HSEsol predicts that Ge4 Si1 Ti3 in P4̄3m (using the Sn₃SiGe₄ cell parameters) has a calculated minimum direct band gap of 0.395 eV. DFT (LDA) gives ordered Cd₀.₂₅Zn₀.₇₅Se₀.₅Te₀.₅ in Pm (remark: doubtful) a hole effective mass (harmonic mean over directions) of 0.444 mₑ. RPBE predicts that HfTaNbN3 in Imm2 (at 16 GPa) has a calculated Eg of 0.00 eV. DFT-PBE predicts that indium mononitride has a volume per atom of 16.1 A^3/atom. In the lab, InN (P63mc) shows a volume of 15.39 Å³/atom (diffraction). DFT-r2SCAN predicts that Ag1 Cu3 O2 in Cmce has a volume per atom of 14.2 A^3/atom. DFT-PBE predicts that diniobium pentoxide in Pbam has a calculated minimum direct band gap of 2.652 eV. As measured, Nb2O5 (orthorhombic T-phase, Pbam) has a band gap of 3.42 eV (powder, UV-vis spectroscopy). DFT-PBEsol gives TaVO5 in Pm a hole effective mass (harmonic mean over directions) of 1.948 mₑ. r2SCAN+rVV10 gives 3R-MoS2 in R3m a volume per atom of 18.0 A^3/atom. In the lab, MoS2 (R3m) shows a volume of 17.68 Å³/atom (diffraction).